Computed values

matlockite-type barium fluorochloride
functional: B3LYP
Debye temperature: 236 K

GdAgGe (space group P-62m)
functional: HSE06+D3
Debye temperature: 320 K

Th3P4-type La₃Te₄
functional: PBE0
Debye temperature: 171 K
measured: Debye temperature = 205 K (calorimetric, low-temperature heat capacity)

alpha-cesium chloride (space group Pm-3m)
functional: DFT-HSE06
Debye temperature: 148 K
measured: Debye temperature = 174 K (CsCl structure, calorimetric, near 0 K, low-temperature specific heat)

cubic cobalt diselenide
functional: B3LYP
Debye temperature: 321 K
measured: Debye temperature = 345 K (calorimetric, low-temperature specific heat)

c-silicon
functional: PBE0
Debye temperature: 661 K
measured: Debye temperature = 650 K (diamond)

ytterbium hexaboride (YbB₆) (space group Pm-3m)
functional: r2SCANh
Debye temperature: 627 K
measured: Debye temperature = 763 K

chalcopyrite ZnSnAs2 (space group I-42d)
functional: PBE0
Debye temperature: 289 K
measured: Debye temperature = 266.4 K (calorimetric, extrapolated to 0 K, heat capacity)

A15 V3Ir (space group Pm-3n)
functional: HSE06+D3
Debye temperature: 551 K
measured: Debye temperature = 460 K (calorimetric, specific heat)

chalcopyrite silver gallium sulfide
functional: B3LYP
Debye temperature: 270 K
measured: Debye temperature = 255 K (single crystal)

full-Heusler Ni₂HfSn (space group Fm-3m)
functional: DFT-HSE06
Debye temperature: 318 K
measured: Debye temperature = 280 K (calorimetric, low-temperature specific heat)

rhombohedral Bi (space group R-3m)
functional: HSEsol
Debye temperature: 144 K
measured: Debye temperature = 116 K (298 K)

roquesite (copper indium sulfide)
functional: PBE0
Debye temperature: 290 K
measured: Debye temperature = 273 K (T -> 0 K)

hcp cadmium
functional: DFT-HSE06
Debye temperature: 206 K
measured: Debye temperature = 172 K (calorimetric, specific heat)

CrB-type niobium monoboride
functional: r2SCAN0
Debye temperature: 802 K
measured: Debye temperature = 566 K (0 K)

D019 Mg₃Cd
functional: HSEsol
Debye temperature: 321 K
measured: Debye temperature = 290 K (measured at about half the Debye temperature)